Simulation summary

Calculations on carbon dioxide (space group P4_2/mnm, tetragonal) with PET-OMat-S+D3(BJ) (machine-learned potential) yield an average volume per atom of 15 Å³ per atom. When CO2 (Pa-3) is measured, the volume is 14.82 Å³/atom (150 K, diffraction).